GGA-PBEsol run on Sr3La (space group Pm-3m) finished: DOS near EF (about ±0.4 eV) = 1.908 states/eV per atom, max. Γ phonon freq. (computed cell) = 117.3 cm-1
GGA-PBEsol run on cubic TiWCuAl (space group F-43m) finished: elastic stiffness coefficient c44 = 66.82 GPa, unscreened plasma energy averaged over polarisation directions = 2.527 eV, ρ0λ averaged over transport directions = 18.36 10⁻¹⁶ Ω m², VRH Poisson's ratio = 0.381, longitudinal sound velocity vl (polycrystalline) = 4.881 km s⁻¹, polycrystalline shear wave velocity = 2.140 km s⁻¹
BLYP run on A15 Mo3Ge (space group Pm-3n) finished: calculated band-gap energy = 0.00 eV [experiment: band gap = 0 eV (a metal, no gap)]
GGA-PBEsol run on Cu2O (space group Pn-3m), +1% uniaxial strain along [001] finished: lowest Γ-point phonon frequency excluding acoustic modes (imaginary reported as negative) = 64.45 cm-1